First-principles data

- OsSi2 (#123): r2SCAN+SOC calculated bandgap 0.00 eV; vs experiment: OsSi2 (β-FeSi2 type, orthorhombic, Cmce): band gap = 1.4 eV (300 K, indirect)
- Rb5CuO2Te (P4/mmm): mBEEF calculated bandgap 1.28 eV
- BeO (P42/mnm), -1% biaxial strain in the (110) plane: PET-OMat-S (machine-learned potential) total energy per atom referenced to zero strain 2.103 meV per atom, mean biaxial stress (tension positive) -4.679 GPa
- Pd3Sr2Ge (#166): SCAN+rVV10 atomic volume 19.8 Å³/atom
- InMg3Ni2Rh2 (#69), (100) in-plane biaxial strain of +1.5%: PET-MAD-S 1.6 (machine-learned potential) (remark: without LO-TO splitting) maximum zone-center phonon frequency (no LO-TO splitting) 319 cm⁻¹
- Rb2Ag2SeTe (P-6m2), -3% biaxial strain in the (10-10) plane: LDA total energy per atom referenced to zero strain 9.591 meV per atom, mean biaxial stress (tension positive) -1.855 GPa
- ZnN6 (#5), (001) in-plane biaxial strain of -2.4%: r²SCAN (remark: without LO-TO splitting) maximum zone-center phonon frequency (no LO-TO splitting) 2238 cm⁻¹
- VTa3Hf2C6 (#156): r2SCAN+SOC density of states within about 0.4 eV of the Fermi energy 0.293 states/eV per atom
- AlB2-type VB2: LDA (remark: without LO-TO splitting) maximum zone-center phonon frequency (no LO-TO splitting) 955 cm⁻¹
- ZnGePAs (#160), at 1 gigapascals: GGA-PBEsol atomic volume 20.8 Å³/atom
- Sc2HgIn (Fm-3m): BEEF-vdW minimum optical phonon frequency ω_min at the Γ point (imaginary modes negative) 88.13 cm⁻¹
- ScSbSe (P4/nmm): MACE-MPA-0 (machine-learned potential) compression modulus 56 GPa
- IrN2 (P21/c), +1.5% uniaxial strain along [100], other dimensions held: HSE (remark: without LO-TO splitting) maximum zone-center phonon frequency (no LO-TO splitting) 948 cm⁻¹
- Lu4Ti2MgZnN2 (I4/mmm): MACE-MPA-0 (machine-learned potential) atomic volume 18.4 Å³/atom
- Nb2SrO6 (#12): r²SCAN a-axis length 9.989 Å, b lattice parameter 3.869 Å, lattice constant c 7.540 Å, theoretical density 4.630 g cm⁻³, average nearest-neighbor distance ⟨dNN⟩ 1.937 Å, lattice parameter β (conventional cell) 114.6 deg; vs experiment: Nb2SrO6 (monoclinic, P21/c): density = 5.11 g/cm³ (298 K)
- YZr2N3 (I4/mmm), +1% biaxial strain in the (001) plane: GGA-PBEsol calculated bandgap 0.00 eV
- VHfTaO6 (P42nm): HSE (remark: doubtful: it includes the strain energy of another functional's geometry) E_form -3.13 eV/atom
- quaternary Heusler MnCoNiSn (F-43m), +1% biaxial strain in the (001) plane: r²SCAN net spin moment 1.49 Bohr magnetons per atom; vs experiment: unstrained MnCoNiSn (F-43m): saturation moment per atom = 1.2 μB (5 K, magnetisation isotherm to 50 kOe)
- AlIrZrMg (#216): LDA electron effective mass m* 1.20 m₀
- CoTa2 (#140), (001) in-plane biaxial strain of -3%: r²SCAN density of states within about 0.2 eV of the Fermi energy 0.807 states/eV per atom, total energy per atom referenced to zero strain 41.85 meV per atom, mean biaxial stress (tension positive) -15.09 GPa
- ScAg2NaCl6 (#148), -2% [1-100] uniaxial strain: r²SCAN low-frequency dielectric constant 9.7
- AuZnPd2Sc2 (#38): r²SCAN theoretical density 9.158 g cm⁻³, average nearest-neighbor distance ⟨dNN⟩ 2.743 Å, a-axis length 4.839 Å, b lattice parameter 4.869 Å, lattice constant c 8.697 Å, average of the 10 shortest interatomic distances from the Zn site 2.844 Å
- cubic ZrO2: HSE06+BSE 589 nm refractive index with excitonic contributions included 2.437; vs experiment: refractive index = 2.15 (cubic, gemstone cubic zirconia)
- Ba4Zn2SbAsBi2 (Cm): r²SCAN minimum optical phonon frequency ω_min at the Γ point (imaginary modes negative) 37.39 cm⁻¹
- Th3S3H3IBr2 (#8): r2SCAN+D3(BJ) calculated bandgap 3.39 eV
- Al3Cu2NiY3 (#189): HSE calculated bandgap 0.00 eV
- HfNI (P4/nmm): MACE-MPA-0+D3(BJ) (machine-learned potential) atomic volume 21.8 Å³/atom
- Cd7S4Se3 (#160): GGA-PBEsol E_form -0.60 eV/atom
- CaMn2Bi2 (I4/mmm), at 0.5 GPa: r²SCAN atomic volume 26.6 Å³/atom
- NiAs-type NbS (#194): HISS calculated bandgap 0.00 eV
- Rb2SnBrI3 (Immm): r2SCAN+D3(BJ)-ATM atomic volume 46.2 Å³/atom
- Ti2IrGe5 (C222): PET-OMat-S (machine-learned potential) minimum optical phonon frequency ω_min at the Γ point (imaginary modes negative) 34.24 cm⁻¹